First-principles data

* CsRbH2I4 [I422]: MS0 volume 41.7 Å³ per atom
* TiCr2 [Fd-3m], +1% uniaxial strain along [111], other dimensions held: HSE06 hybrid DFT density of states within about 0.2 eV of the Fermi level 0.332 states/eV per atom, energy relative to the unstrained cell 1.422 meV/atom, uniaxial stress, positive in tension 3.519 GPa
* Ca2MgO3 [Immm], at 3 GPa: PET-MAD-S 1.6 (machine-learned potential) volume 12.0 Å³ per atom
* zinc-blende AlAs [F-43m], +3% uniaxial strain along [110]: DFT (PBEsol) volume 23.2 Å³ per atom; vs lab value: unstrained AlAs (F-43m): volume 22.67 Å³/atom (diffraction)